Compound	Symmetry	Case	Theory	Remark	Result	measured
ordered Ge0.375Si0.625	No. 8	+1% uniaxial strain parallel to [100]	DFT-PBEsol	-	effective mass of electrons 0.27 m0	-
α-MoB	-	-	PET-OMAD-S (machine-learned potential)	-	mean atomic volume 10.2 A^3/atom	volume = 10.23 Å³/atom (diffraction)
ZnGeN2	P3m1	-	SevenNet-l3i5 (machine-learned potential)	-	E_f -0.04 eV per atom	-
ordered Al0.25Ga0.75N	No. 156	-2.25% uniaxial strain parallel to [11-20]	PET-OMAD-S (machine-learned potential)	-	strain energy 5.067 meV/atom; tension-positive uniaxial stress -6.480 GPa	-
wurtzite CdTe	No. 186	-3% (0001) biaxial strain	SevenNet-0 (machine-learned potential)	-	strain energy 11.31 meV/atom; mean in-plane stress (negative in compression) -1.617 GPa	-
ordered Ge0.5Si0.5O2	No. 82	-	MS2	-	effective mass of electrons 0.55 m0	-
ReNbTe4	No. 156	pressure: 6 GPa	r2SCAN+rVV10	-	density of states within about 0.2 eV of the Fermi energy 0.540 states/eV per atom	-
SbGaAs2	Pm	-	DFT-PBEsol	-	mean atomic volume 26.8 A^3/atom	-
MnFeV2O6	No. 146	-	PBE+U	-	E_f -2.16 eV per atom	-
cubic LiNbO3	-	-	GW (G0W0 from LDA)	-	theoretical Eg (direct) 3.671 eV	LiNbO3 (R3c): smallest direct gap = 4.12 eV (optical absorption)
Zn3InAlO6	R3m	+2% uniaxial strain along [0001]	PBEsol+U	-	theoretical bandgap 1.71 eV	-
Hf2ZrS6	No. 12	+1.5% (001) biaxial strain	PBE+D3(BJ)	-	hole effective mass mh* harmonically averaged over directions 0.671 m0; strain energy 4.726 meV/atom; mean in-plane stress (negative in compression) 2.375 GPa	-
PbO	-	2D form, biaxial strain ε∥ = +3%	PBE0	-	E_vac − E_VBM 5.38 eV	-
B2 YAu	Pm-3m	-	DFT-PBE	-	stiffness matrix element C44 33.63 GPa; polycrystalline Poisson's ratio ν (Hill average) 0.331; longitudinal sound velocity vl (polycrystalline) 3.567 km/s; transverse wave speed cT in a polycrystalline solid 1.795 km/s; elastic Debye temperature θD 209.5 K	-
L10 NiFe	-	-2.4% (001) biaxial strain	MACE-MPA-0 (machine-learned potential)	-	strain energy 12.58 meV/atom; mean in-plane stress (negative in compression) -7.687 GPa	-
Si3Ge8C	No. 6	-	GFN1-xTB (tight binding)	without LO-TO splitting	maximum zone-center phonon frequency (no LO-TO splitting) 467 cm-1	-
YBaCuFeO5	No. 99	+1.2% (001) biaxial strain	DFT-PBEsol	-	lattice parameter a 3.902 Å; cell parameter along the c axis 7.446 Å; density ρ 6.234 g/cc; average nearest-neighbor distance 2.074 Å; shortest O–neighbor distance in the first coordination shell 1.835 Å; first-shell O bond distance (max.) 1.984 Å	unstrained YBaCuFeO5 (oxygen-deficient perovskite, tetragonal, P4mm): a = 3.893 Å (neutron powder diffraction)
Ni2NCl	No. 115	-	DFT (LDA)	-	density of states within about 0.2 eV of the Fermi energy 0.538 states/eV per atom; average Fermi velocity 1.462 10⁵ m/s; stiffness matrix element C11 219.7 GPa; stiffness matrix element C12 37.97 GPa; stiffness matrix element C13 124.3 GPa; stiffness matrix element C33 315.7 GPa	-
fcc Ni	-	-	DFT-PBE	-	mean atomic volume 10.9 A^3/atom	volume = 10.94 Å³/atom (293 K, diffraction)
NiCo2Al2	P3m1	-	MACE-MPA-0 (machine-learned potential)	without LO-TO splitting	maximum zone-center phonon frequency (no LO-TO splitting) 380 cm-1	-
Nd3Mn9Si2Sb3	No. 189	-	DFT-PBE	-	lattice parameter a 9.550 Å; cell parameter along the c axis 3.788 Å	-
FeCoSeTe	-	sheet	rSCAN	doubtful	WF 3.97 eV	-
Zr2SnO3	No. 187	-	DFT-PBEsol	-	density ρ 6.930 g/cc; average nearest-neighbor distance 2.311 Å; lattice parameter a 3.113 Å; cell parameter along the c axis 9.972 Å; average Sn-site bond length (12 nearest neighbors) 3.019 Å	-
MgPbO2	No. 99	-	DFT-PBEsol	doubtful: it includes the strain energy of another functional's geometry	E_f -1.70 eV per atom	-